With DFT (LDA), we obtain for In2AlAs3 [I-4m2] (remark: doubtful: the gap is so narrow that the bands may be inverted) a hole effective mass (harmonic mean over directions) of 0.054 m₀.
With PBE+D3, we obtain for ordered CdTe0.25S0.75 [Cm] a hole effective mass (harmonic mean over directions) of 0.260 m₀.
With rev-vdW-DF2, we obtain for ScCuS2 [P3m1] (+1.6% strain along [0001], no Poisson relaxation) a hole effective mass (harmonic mean over directions) of 0.494 m₀, a ΔE vs. the undeformed cell of 2.160 meV per atom and a σ (uniaxial, tension positive) of 2.390 GPa.
With DFT-PBEsol, we obtain for YScGaN3 [P3m1] (under biaxial strain of -2.25% in the (0001) plane) a hole effective mass (harmonic mean over directions) of 0.553 m₀, a shear modulus (VRH average) of 101.7 GPa, a polycrystalline Young's modulus (Hill) of 265.3 GPa, a second-order elastic constant C11 of 400.1 GPa and a second-order elastic constant C12 of 165.7 GPa.
With DFT (LDA), we obtain for TiOS [P213] a hole effective mass (harmonic mean over directions) of 0.632 m₀.
With DFT-PBEsol, we obtain for InI [Cmcm] (at 3 GPa) a hole effective mass (harmonic mean over directions) of 0.115 m₀, a shear modulus (VRH average) of 15.79 GPa, a polycrystalline Young's modulus (Hill) of 41.51 GPa, a Poisson's ratio (Hill) of 0.314 and a longitudinal sound velocity vl (polycrystalline) of 3.011 km s⁻¹.
With DFT (LDA), we obtain for KScTe2 [R-3m] a hole effective mass (harmonic mean over directions) of 0.246 m₀, a shear modulus (VRH average) of 22.84 GPa, a polycrystalline Young's modulus (Hill) of 56.78 GPa, a second-order elastic constant C11 of 71.21 GPa and a second-order elastic constant C12 of 19.42 GPa.
With DFT (LDA), we obtain for Na3Y2LuS6 [C2/m] a hole effective mass (harmonic mean over directions) of 0.503 m₀, a highest Gamma-point phonon wavenumber of the calculated cell of 283.3 cm-1 and a mixing enthalpy with respect to R-3m NaYS2 and R-3m NaLuS2 of 0.972 meV per atom.
With r2SCAN+D3(BJ), we obtain for ordered Cd0.75Hg0.25S [P-4m2] a hole effective mass (harmonic mean over directions) of 0.291 m₀.
Calculations on ScInSi2O7 [C2] with DFT (r2SCAN) yield a hole effective mass (harmonic mean over directions) of 2.297 m₀.
Calculations on BN [F-43m] (+2% biaxial strain in the (001) plane, other dimensions held) with non-SCC DFTB (tight binding) yield a hole effective mass (harmonic mean over directions) of 0.641 m₀, a ΔE vs. the undeformed cell of 10.70 meV per atom and a ⟨σ∥⟩ (tension positive) of 12.87 GPa.
With vdW-DF-cx, we obtain for CuPt-ordered Ga0.5Al0.5As [R3m] a hole effective mass (harmonic mean over directions) of 0.176 m₀.
With PBEsol+U, we obtain for ordered Mg0.5Zn0.5O [P-6m2] (under biaxial strain of -1% in the (0001) plane) a hole effective mass (harmonic mean over directions) of 1.089 m₀, a ΔE vs. the undeformed cell of 2.011 meV per atom and a ⟨σ∥⟩ (tension positive) of -2.784 GPa.
Calculations on zinc-blende boron phosphide (4 GPa) with PBE+D4 yield a hole effective mass (harmonic mean over directions) of 0.284 m₀.
With LAK, we obtain for MgO [Fm-3m] (-1.2% biaxial strain in the (111) plane) a hole effective mass (harmonic mean over directions) of 0.917 m₀, a ΔE vs. the undeformed cell of 4.000 meV per atom and a ⟨σ∥⟩ (tension positive) of -5.453 GPa.
Calculations on antifluorite lithium telluride [Fm-3m] with DFT (LDA) yield a hole effective mass (harmonic mean over directions) of 0.457 m₀.
Calculations on sphalerite (zinc(II) sulfide) (12 GPa) with AM05 yield a hole effective mass (harmonic mean over directions) of 0.371 m₀. When ZnS (zincblende, F-43m) at ambient pressure is measured, the hole mass is 0.59 m_e (300 K).
With DFT-PBE, we obtain for ordered Sc0.5Al0.5N [R3m] (+1% axial strain in the [1-100] direction) (remark: doubtful) a hole effective mass (harmonic mean over directions) of 2.179 m₀.
With LDA (VWN), we obtain for α-aluminium hydride (10 GPa) a hole effective mass (harmonic mean over directions) of 0.734 m₀.
Calculations on beta-strontium cyanamide [R-3m] (under biaxial strain of +1.6% in the (0001) plane) with DFT (LDA) yield a hole effective mass (harmonic mean over directions) of 0.841 m₀, a ΔE vs. the undeformed cell of 2.282 meV per atom and a ⟨σ∥⟩ (tension positive) of 1.470 GPa.
Calculations on aluminum nitride (AlN) with DFT (LDA) yield a hole effective mass (harmonic mean over directions) of 0.682 m₀.
With DFT (r2SCAN), we obtain for hexagonal lithium phosphide [P63/mmc] (under biaxial strain of +0.5% in the (11-20) plane) a hole effective mass (harmonic mean over directions) of 0.667 m₀.
Calculations on wurtzite cuprous chloride [P63mc] with PBE+D3(BJ) yield a hole effective mass (harmonic mean over directions) of 0.783 m₀. In experiments on CuCl (F-43m), the hole mass is 2 m_e (experimental value from a literature table).
Calculations on 3C-SiC [F-43m] (+3% biaxial strain in the (110) plane) with revPBE+D3 yield a hole effective mass (harmonic mean over directions) of 0.504 m₀, a ΔE vs. the undeformed cell of 31.76 meV per atom and a ⟨σ∥⟩ (tension positive) of 15.24 GPa. As measured, unstrained SiC (3C, F-43m) has a hole mass of 0.45 m_e.
Calculations on Ga2AlAs3 [I-4m2] (+1.5% uniaxial strain along [100]) with DFT-PBE yield a hole effective mass (harmonic mean over directions) of 0.129 m₀.
Calculations on half-Heusler TiNiSi (+2.4% axial strain in the [001] direction) with TASK (remark: doubtful) yield a hole effective mass (harmonic mean over directions) of 0.853 m₀.
With r2SCAN+rVV10, we obtain for ordered Sc0.5In0.5N [R3m] a hole effective mass (harmonic mean over directions) of 0.920 m₀.
Calculations on lanthanum scandate (LaScO3) [P-6m2] with vdW-DF-C09 yield a hole effective mass (harmonic mean over directions) of 1.473 m₀, a shear modulus (VRH average) of 35.14 GPa, a polycrystalline Young's modulus (Hill) of 95.66 GPa, a second-order elastic constant C11 of 151.6 GPa and a second-order elastic constant C12 of 106.2 GPa.
Calculations on ordered In0.25Ga0.75P [P-4m2] with DFT (LDA) yield a hole effective mass (harmonic mean over directions) of 0.196 m₀.
With DFT-PBE, we obtain for aluminum arsenide (AlAs) a hole effective mass (harmonic mean over directions) of 0.236 m₀.
Calculations on cubic boron arsenide [F-43m] (under biaxial strain of +3% in the (001) plane) with DFT-PBE yield a hole effective mass (harmonic mean over directions) of 0.211 m₀, a ΔE vs. the undeformed cell of 21.19 meV per atom and a ⟨σ∥⟩ (tension positive) of 8.069 GPa.
With mBJ, we obtain for BaMg2P2 [P-3m1] a hole effective mass (harmonic mean over directions) of 0.451 m₀.